First-principles data

- hcp Ag in P63/mmc: r2SCAN density of states within about 0.2 eV of the Fermi level 0.266 states/eV per atom, mean Fermi velocity 14.23 10⁵ m/s
- LuCoMnO<sub>4</sub> in R3m: PET-OMat-S (machine-learned potential) volume 12.4 Å³/atom
- HgSnSeTe in P4/mmm: PET-MAD-S 1.6 (machine-learned potential) bulk modulus 50 GPa
- ZrSn<sub>4</sub>S<sub>10</sub> in P-3m1, -0.8% isotropic strain within the (0001) plane: HSE06@PBE calculated smallest direct gap 2.318 eV
- Hf<sub>2</sub>Zr<sub>3</sub>Ti<sub>3</sub>Si<sub>8</sub> in Pmm2, at 6 gigapascals: PBEsol volume 15.6 Å³/atom
- Al<sub>3</sub>PAs<sub>2</sub> in I-4m2: PW91 volume 22.6 Å³/atom
- SiC<sub>2</sub>O<sub>6</sub> in C222: SevenNet-0+D3(BJ) (machine-learned potential) volume 10.0 Å³/atom
- SnPtS<sub>2</sub>Se<sub>2</sub> in Pm: PET-OMAD-S+D3(BJ) (machine-learned potential) (remark: doubtful: it relaxed to a cell whose proportions differ from the given one's by over 8%) volume 19.6 Å³/atom
- alpha′-Ag3In in Pm-3m, +0.8% biaxial strain in the (111) plane: PBE+D3(BJ) volume 18.1 Å³/atom [expt.: unstrained Ag3In (Pm-3m): volume 17.79 Å³/atom (diffraction)]
- AgCrSeTe in R3m: SevenNet-0 (machine-learned potential) (remark: without LO-TO splitting) highest zone-center phonon 210 cm-1
- Pt<sub>2</sub>Pd<sub>2</sub>GeSi in Pmmm: LDA density of states within about 0.2 eV of the Fermi level 0.305 states/eV per atom
- BaSnNb<sub>2</sub>O<sub>6</sub> in P4/mmm, -3% isotropic strain within the (001) plane: PBEsol lattice constant a 3.933 Å, lattice constant c 8.253 Å, density 6.997 g/cm³, mean distance to the nearest neighbour 2.149 Å, shortest distance from Sn to its first shell of neighbours 2.781 Å, longest distance from Sn to its first shell of neighbours 2.836 Å
- NaCuO in P4/mmm: SevenNet-l3i5 (machine-learned potential) formation energy -0.92 eV/atom
- IrNi<sub>3</sub>Ge<sub>2</sub>Si<sub>2</sub> in Pm, +3% isotropic strain within the (100) plane: PBEsol lattice constant a 5.126 Å, lattice constant b 3.514 Å, lattice constant c 6.020 Å, density 8.724 g/cm³, mean distance to the nearest neighbour 2.346 Å, shortest distance from Ge to its first shell of neighbours 2.369 Å
- TaRuO<sub>4</sub> in P2<sub>1</sub>/c: PBEsol lattice constant a 4.929 Å, lattice constant b 4.936 Å, lattice constant c 4.964 Å, density 9.517 g/cm³, mean distance to the nearest neighbour 2.012 Å, β of the conventional cell 90.80 °
- zincblende Si<sub>0.5</sub>Ge<sub>0.5</sub>: r2SCAN formation energy 0.01 eV/atom
- LiPb<sub>2</sub>C<sub>4</sub> in Amm2: r2SCAN calculated band gap 0.00 eV
- Au<sub>3</sub>CuSn<sub>4</sub> in C2/m, -1% isotropic strain within the (001) plane: optB88-vdW volume 22.7 Å³/atom
- KSrCO<sub>3</sub>F in P-6m2, uniaxially strained by +1.5% along [0001]: r2SCAN static dielectric constant 10.1
- LaAs3O8 in Cm: TPSS electron effective mass 1.34 m_e
- Nb<sub>2</sub>MoVO<sub>8</sub> in Pm: PBE magnetic moment 0.17 μB/atom
- InGa<sub>3</sub>Se<sub>2</sub>S<sub>2</sub> in P3m1: LDA volume 23.3 Å³/atom
- CsGaF<sub>4</sub> in I-4m2: GW (G0W0@PBE) calculated band gap 9.65 eV
- hcp Tc in P6<sub>3</sub>/mmc, +2.4% strain along [1-100], no Poisson relaxation: PBE density of states within about 0.2 eV of the Fermi level 1.095 states/eV per atom, mean Fermi velocity 4.606 10⁵ m/s, uniaxial stress, positive in tension 10.28 GPa